We ran r2SCAN meta-GGA on In1 Na1 S4 Sn1 in Pmma and found that its crystal density is 3.78 g cm⁻³, its decomposition energy (negative if stable) is 9 meV atom⁻¹ and its atomization energy per atom is 3.50 eV atom⁻¹. In experiments on In1 Na1 S4 Sn1 (hexagonal), the density is 3.102 g/cm³ (calculated from X-ray cell).
We ran r2SCAN+rVV10 on Ni(UO2)2(PO4)2·12H2O in P-1 and found that its volume is 10 Å³ per atom. As measured, Ni(UO2)2(PO4)2·12H2O (P-1) has a volume of 10.12 Å³/atom (diffraction).
When CsAuTe in R-3c is calculated with HSE06 hybrid DFT, the calculated band gap is 2.5 eV.
When wurtz-stannite Cu2MgSiS4 is calculated with r2SCAN meta-GGA, the magnetization M is 0.0 Bohr magnetons per atom.
We ran HSE06 hybrid DFT on F6 Pb2 Sn1 in Cm and found that its calculated band gap is 4.5 eV.
We ran r2SCAN meta-GGA on F6 Pb2 Zn1 in Fm-3m and found that its magnetization M is 0.0 Bohr magnetons per atom.
When rubidium uranate in I4/mmm is calculated with r2SCAN meta-GGA, the crystal density is 5.92 g cm⁻³, the decomposition energy (negative if stable) is -90 meV atom⁻¹ and the atomization energy per atom is 5.46 eV atom⁻¹.
When Cu1 I6 In1 Rb2 in P1 is calculated with HSE06 hybrid DFT, the calculated minimum direct energy gap is 1.55 eV.
When Al1 Li3 O5 Ti1 in Pna21 is calculated with r2SCAN meta-GGA, the crystal density is 2.75 g cm⁻³, the decomposition energy (negative if stable) is 47 meV atom⁻¹ and the atomization energy per atom is 5.58 eV atom⁻¹.
We ran r2SCAN meta-GGA on Pt2 Sc1 Si1 in P63/mmc and found that its E_f is -1.2 eV atom⁻¹.
When C16 Cl6 Pd1 Rb4 in Cm is calculated with r2SCAN+rVV10, the calculated dE_g/d ln V is 1.07 eV and the pressure coefficient of the energy gap (dE_g/dp) is -47.4 meV per GPa.
We ran r2SCAN meta-GGA on EuAu2 in Imma and found that its volume is 24 Å³ per atom.